Computed values

Compound	Symmetry	System	Method	Remark	Result	measured
intermetallic PtNiCu₂Al₄	Pmmm	+2% biaxial strain parallel to (001)	DFT (PBEsol)	-	cell length a 3.073 Å; lattice constant b 5.957 Å; unit-cell parameter c 5.745 Å; crystal density 7.718 g cm⁻³; avg. NN distance r_NN 2.559 Å; shortest bond length from Al to its first coordination sphere 2.541 Å	-
Hf₉WCr₃P (hafnium tungsten chromium phosphide)	P6₃/mmc	-	DFT (PBE)	-	cell length a 8.545 Å; unit-cell parameter c 8.361 Å	-
HgTiO3	R-3c	-2% uniaxial strain along [1-100]	DFT (PBEsol)	-	cell length a 5.305 Å; unit-cell parameter c 13.73 Å; crystal density 8.712 g cm⁻³; avg. NN distance r_NN 2.016 Å; shortest bond length from O to its first coordination sphere 1.960 Å; longest O–X distance (X = first-shell neighbor) 1.982 Å	unstrained HgTiO3 (R-3c): a = 5.378, c = 13.604 Å (X-ray diffraction)
WTiO4	Imm2	-	DFT (PBEsol)	-	cell length a 3.998 Å; lattice constant b 6.548 Å; unit-cell parameter c 7.355 Å; crystal density 5.101 g cm⁻³; avg. NN distance r_NN 1.872 Å; shortest bond length from W to its first coordination sphere 1.831 Å	-
bcc Fe	Im-3m	-	DFT (PBEsol)	-	cell length a 2.788 Å; crystal density 8.559 g cm⁻³; avg. NN distance r_NN 2.414 Å	a = 2.87 Å (298 K), density 7.86 g/cm³ (α (bcc))
MnFeCo	I4mm	-1% uniaxial strain along [110]	DFT (PBEsol)	doubtful	cell length a 2.417 Å; unit-cell parameter c 10.45 Å; crystal density 9.236 g cm⁻³; avg. NN distance r_NN 2.415 Å; shortest bond length from Co to its first coordination sphere 2.414 Å; longest Co–X distance (X = first-shell neighbor) 2.463 Å	-
TiSiC2	P63mc	-	DFT (PBEsol)	-	cell length a 3.222 Å; unit-cell parameter c 10.27 Å; crystal density 3.595 g cm⁻³; avg. NN distance r_NN 1.912 Å	-
CuO (copper oxide)	P6₃/mmc	at 1 gigapascals	PBE+D3(BJ)	-	cell length a 3.203 Å; unit-cell parameter c 16.59 Å; crystal density 5.377 g cm⁻³; avg. NN distance r_NN 1.850 Å; shortest bond length from O to its first coordination sphere 1.849 Å; longest O–X distance (X = first-shell neighbor) 1.850 Å	CuO (monoclinic, C2/c) at ambient pressure: density 6.4 g/cm³ (298 K)